cubic platinum ditelluride in Pa-3 was studied in DFT-r2SCAN, where its compression modulus equals 98 GPa. Within DFT-HSE06, orthorhombic In₂GaN₃ in Cmcm is found to have a calculated electronic band gap of 1.25 eV. orthorhombic NiTa₅ in Cmmm (external pressure of 7.5 GPa) was studied in SCAN, where its calculated electronic band gap equals 0.00 eV. orthorhombic bismuth tungstate in Cmce was studied in DFT-r2SCAN, where its mean atomic volume equals 13.5 Å^3/atom. Experiment gives Bi2WO6 (Pca21) a volume of 13.55 Å³/atom (diffraction). Within DFT-PBEsol, trigonal VNb₃Se₄Te₄ in P3m1 (remark: doubtful) is found to have a D(E) averaged from about 0.4 eV below to about 0.4 eV above EF of 0.722 states/eV per atom and a spin polarisation near the Fermi level of -3.66 %. Within HSE06@PBE, trigonal ordered W₀.₅Mo₀.₅SSe in P-3m1 (uniaxial [1-100] strain of +0.5%) is found to have a calculated electronic band gap of 0.87 eV. In experiments on W0.5Mo0.5SSe (alloy, P63/mmc), the optical gap is 1.74 eV (nanostructure, UV-Vis absorbance). cubic BTO (+1.2% isotropic strain within the (001) plane) was studied in DFT-r2SCAN (remark: doubtful), where its hole effective mass (harmonic mean over directions) equals 1.214 mₑ. La2AlRuO6 in P4/mmm was studied in DFT (LDA), where its D(E) averaged from about 0.2 eV below to about 0.2 eV above EF equals 0.347 states/eV per atom. orthorhombic MoW₂O₉ in Cmmm (uniaxial [001] strain of +0.75%) was studied in DFT-PBEsol, where its maximum distance from O to its first-shell neighbors equals 1.916 angstrom and its avg. transverse strain εT equals -0.050 %. monoclinic ordered Mg₀.₃₇₅Cd₀.₁₂₅Zn₀.₅S in Pm was studied in DFT-PBE, where its density equals 3.321 g/cc, its mean NN distance equals 2.395 angstrom, its cell length a equals 6.856 angstrom, its b equals 3.959 angstrom, its cell parameter along the c axis equals 12.96 angstrom and its lattice parameter β (conventional cell) equals 90.22 degrees. cubic BiCa₃Cl₃ in Pm-3m was studied in AM05, where its min. optical phonon freq. at Γ (imag. as negative) equals 34.94 cm⁻¹. tetragonal Ni₂PCl in P-4m2 (+3% isotropic strain within the (001) plane) was studied in DFT-PBE, where its perpendicular strain ε⊥ along the (001) normal equals -2.026 %. Within DFT-PBE, hexagonal germanium monosulfide in P6₃/mmc (remark: doubtful: it includes the strain energy of another functional's geometry) is found to have an energy relative to the rock-salt phase of 84.90 meV per atom. AlBN2 in P3m1 was studied in rev-vdW-DF2, where its mean atomic volume equals 8.0 Å^3/atom. In2TeSe in R3m (-4.5% biaxial strain in the (0001) plane) was studied in PBE0@PBE, where its calculated direct gap Eg,dir equals 1.814 eV. orthorhombic SrSi₆N₈ in Imm2 was studied in GLLB-SC, where its CBM effective mass equals 1.57 mₑ. Cu6TaNbTe8 in P-42m was studied in PET-MAD-S 1.6 (machine-learned potential), where its GH equals 19.22 GPa, its aggregate Young's modulus Y (VRH) equals 48.50 GPa, its elastic constant C11 equals 62.77 GPa, its elastic constant C12 equals 19.13 GPa, its elastic constant C13 equals 19.39 GPa and its elastic constant C33 equals 64.04 GPa. Within HSE06@PBE, cubic WZn₄O₇ in F-43m (+2% isotropic strain within the (111) plane) is found to have a calculated electronic band gap of 4.55 eV. tetragonal RuTiSr₂O₆ in I4/m was studied in DFT-PBE, where its cell length a equals 5.573 angstrom, its cell parameter along the c axis equals 7.919 angstrom, its density equals 5.673 g/cc and its mean NN distance equals 2.111 angstrom. trigonal AlMo₂Zr₃N₆ in P3m1 (uniaxial [0001] strain of +1.5%) was studied in DFT-PBEsol, where its mean atomic volume equals 10.8 Å^3/atom. cubic Sn₃ScSi₄ in Pm-3m (+1.5% isotropic strain within the (001) plane) was studied in DFT (LDA), where its D(E) averaged from about 0.2 eV below to about 0.2 eV above EF equals 0.610 states/eV per atom. YPdAl in P-62m (on the lattice of YCuAl) was studied in DFT-PBEsol, where its mean NN distance equals 2.711 angstrom and its d_avg (Pd site to first-shell neighbours) equals 2.764 angstrom. orthorhombic Al₄P₂BiSb in Pmm2 (uniaxial [010] strain of -2.4%) was studied in PBE0, where its calculated electronic band gap equals 1.29 eV. Within DFT (LDA), KBBF (KBe2BO3F2) in R32 (-0.75% biaxial strain in the (0001) plane) is found to have a CBM effective mass of 0.59 mₑ.